formula; symmetry; system; functional; remark; volume [Å³/atom]; measured
strontium carbonate (SrCO3); No. 44; -; BEEF-vdW; -; 14; SrCO3 (Pnma): volume 12.95 Å³/atom (diffraction)
wolframite-type ScNbO4; P2/c; +2% uniaxial strain along [001]; r2SCAN+SOC; -; 12; -
titanium(IV) sulfide (TiS2); No. 136; -; HISS; -; 19; TiS2 (C2/m): volume 39.12 Å³/atom (diffraction)
Ru2Sc3Al; No. 123; -; r2SCAN meta-GGA; -; 17; -
PbCd2Se2S; Cm; -; r2SCAN meta-GGA; -; 31; -
Ni4PdPt; No. 216; -; r2SCAN meta-GGA; -; 12; -
NbTa; No. 65; -; r2SCAN meta-GGA; -; 18; -
AgMgAs; No. 129; -; PET-MAD-S 1.6 (machine-learned potential); -; 19; AgMgAs (F-43m): volume 20.25 Å³/atom (diffraction)
BaAgGa3; I4mm; +1.6% biaxial strain in the (001) plane; HSE06 hybrid DFT; -; 24; -
wolframite-type nickel molybdate; -; [100] axis strained uniaxially by +1.2%; DFT (PBEsol); not the ground state; 10; -
Al2InAs3; No. 44; -; GFN1-xTB (tight binding); -; 23; -
In2CuAg3; No. 6; -; HSE06 hybrid DFT; -; 18; -